DFT results

Calculations on Pb2GeSn in P-4m2 with r2SCAN meta-GGA yield a cell volume per atom of 35.2 Å^3/atom.

Calculations on Pt2Cu3Al5 in No. 123 (+0.75% (001) biaxial strain) with DFT (PBE) yield a strain perpendicular to the (001) plane of -1.039 %.

With DFT (PBE), we obtain for YAl2InN4 in P2/m a calculated lowest direct bandgap of 1.550 eV.

With r2SCAN meta-GGA, we obtain for Sc3GaN4 in P4/mmm (+3.6% shear strain between [100] and [001]) a strain-induced change in total energy of 7.587 meV/atom and a τ_shear of 6.158 GPa.

With DFT (PBEsol), we obtain for Fe4Co in No. 69 (shear strain of +2.25% between the [100] and [010] directions) a mean nearest-neighbor separation of 2.395 angstrom, a minimum distance from Fe to its nearest neighbors of 2.395 angstrom and a longest Fe–neighbour distance in the first coordination sphere of 2.446 angstrom.

With DFT (PBE), we obtain for ordered PtGe0.25Si0.75 in No. 26 (uniaxial strain ε = -1% along [010]) a strain-induced change in total energy of 0.864 meV/atom and a σ (uniaxial, tension positive) of -1.591 GPa.

Calculations on ordered Cd0.5Mg0.5SnO3 in No. 146 with PBE+D3 yield an electron effective mass of 0.22 m₀.

Calculations on a 2D slab of ordered MoSe0.5S1.5 with HSE06@PBE yield a calculated lowest direct bandgap of 2.308 eV.

With DFT (PBE), we obtain for HfZr3CN3 in R3m (+1.2% biaxial strain in the (0001) plane) a cell volume per atom of 12.5 Å^3/atom.

Calculations on rutile GeO2 in P42/mnm with r2SCAN meta-GGA (remark: doubtful: it includes the strain energy of another functional's geometry) yield a ΔE_f of -1.86 eV atom⁻¹. Measurements on it find a formation enthalpy of -580.1 kJ/mol (298.15 K).

With DFT (PBEsol), we obtain for Mo2Cr in No. 164 (remark: doubtful) an avg. Fermi velocity v_F of 5.023 10⁵ m/s.

Calculations on MgZn5O6 in R3 (+2% biaxial strain in the (0001) plane) with HSE06@PBE yield a calculated energy gap of 2.78 eV.